crystal & space group & case & functional & result & experiment \\
\hline
MgFBr & P6$_{3}$/mmc & -1.2% uniaxial strain along [1-100] & optB88-vdW & CBM effective mass 0.38 m₀ & - \\
BaCu2SnSe4 & Ama2 & -1% biaxial strain in the (001) plane & PBE & theoretical band gap 0.40 eV & unstrained BaCu2SnSe4 (Ama2): band gap = 1.72 eV (powder) \\